With PBE+D3(BJ), we obtain for a sheet of HfZrS4 (space group C2/m) (2 layers) a VBM depth below vacuum of 6.4 eV.
With DFT-PBEsol, we obtain for a two-dimensional (2D) nanosheet of ordered ZrSnSe0.5S3.5 a VBM depth below vacuum of 6.5 eV.
With hybrid DFT (HSE06), we obtain for a (0 0 1)-oriented surface of orthorhombic Mg2ZnO3 (magnesium zinc oxide) (space group Immm, no. 71) (9.1-Å-thick slab) a VBM depth below vacuum of 5.3 eV.
With DFT (LDA), we obtain for a two-dimensional (2D) nanosheet of monoclinic PtSSe (space group P2_1/m, no. 11) (2 ML) a VBM depth below vacuum of 5.6 eV.
Calculations on the trigonal ordered GaP0.5As0.5 (11-20) surface (space group P3m1, no. 156) (7.8-Å-thick slab) with DFT-PBEsol yield a VBM depth below vacuum of 5.4 eV.
Calculations on the (0001) surface of Sr3CrN3 (space group P63/m) (5.3 Å film) with DFT-PBEsol (remark: doubtful) yield a VBM depth below vacuum of 2.2 eV.
As measured, Cs2SnI6 (Fm-3m) has an ionisation energy of 5.92 eV (approximate value, X-ray photoelectron spectroscopy). With PBE+D3, we obtain for a (1 1 1)-oriented surface of cubic Cs2SnI6 (cesium tin iodide) (space group Fm-3m, no. 225) (6.7-Å-thick slab) a VBM depth below vacuum of 5.7 eV.
With DFT (LDA), we obtain for a (11-20) slab of NaYF4 (sodium yttrium fluoride) (film thickness ~8 Å, {110}-oriented with respect to the parent cubic axes, Sb in place of the outermost Y) a VBM depth below vacuum of 6.8 eV.
With DFT-PBE, we obtain for the chalcopyrite ZnSiP2 (1 1 0) surface (space group I-42d, no. 122) (13.4-Å-thick slab) a VBM depth below vacuum of 5.5 eV.
Calculations on the trigonal ordered CuIn0.5Ga0.5O2 (10-10) surface (space group P-3m1, no. 164) (8.2-Å-thick slab) with rSCAN yield a VBM depth below vacuum of 5.1 eV.
With DFT (r2SCAN), we obtain for a sheet of B2O3 (space group R-3c) (4 layers) a VBM depth below vacuum of 7.6 eV.
With revPBE, we obtain for a (010) slab of ZrO2 (zirconium oxide) (ca. 8 Å thick, outermost zirconium exchanged for hafnium) a VBM depth below vacuum of 3.7 eV.
Experiment gives GaSe (P-6m2) an ionisation energy of 5.4 eV (ultraviolet photoemission in ultrahigh vacuum). With HSE06@PBE, we obtain for a two-dimensional (2D) nanosheet of hexagonal GaSe (gallium selenide) (space group P-6m2, no. 187) (2 ML) a VBM depth below vacuum of 5.8 eV.
Calculations on a two-dimensional (2D) nanosheet of rhombohedral BiSbTe3 (space group R3m, no. 160) (2 ML) with PBEsol+D3(BJ) yield a VBM depth below vacuum of 4.9 eV.
With DFT-PBE, we obtain for a (11-20) slab of ordered Cs0.5K0.5Br (ca. 7 Å thick, outermost cesium exchanged for rubidium) a VBM depth below vacuum of 5.6 eV.
With HSE06@PBE, we obtain for a sheet of Pt2Se3S a VBM depth below vacuum of 6.2 eV.